1. NbS2Br2 (space group C2/m): PBE+D3(BJ) maximum zone-centre vibrational frequency of the computational cell 580.3 cm⁻¹
2. Hf2ZrTiS8 (space group P2/m), two-dimensional structure, 1 layer: vdW-DF-C09 (remark: doubtful: it includes the strain energy of another functional's geometry) formation energy -1.67 eV per atom
3. TaSSe (space group P63mc), two-dimensional structure, 4 layers: vdW-DF-C09 average DOS within approximately ±0.2 eV of the Fermi level 0.787 states/eV per atom
4. RuPd2NiGe2(001) surface (space group P-4m2), 13.0 Å film: DFT-PBE average DOS within approximately ±0.2 eV of the Fermi level 0.966 states/eV per atom
5. In2YAl3N6 (space group Cm): DFT-PBEsol cell length a 12.47 Å, length of lattice vector b 3.339 Å, c-axis length 7.823 Å, D_calc 5.100 g/cm3, mean nearest-neighbor separation 1.958 Å, mean bond length at the Y site for 4-fold coordination 2.198 Å
6. Ga2TeSe (space group P3m1), sheet, 1 layer: r2SCAN+D3(BJ) computed energy gap 1.69 eV [experiment: GaTe0.5Se0.5 (alloy, monoclinic, C2/m): band gap = 1.8 eV (nanostructure, photoluminescence)]
7. CSi2 (space group P3m1), (11-20) surface, 9.6 Å film: DFT-PBEsol computed energy gap 0.00 eV
8. Ga4SeS3 (space group P3m1), point defect Va_S (q = 0) (site 2 of 3), under -2.4% of biaxial strain in the (0001) plane, 32-atom cell, from the pure elements: PBE+D3(BJ) formation energy 2.89 eV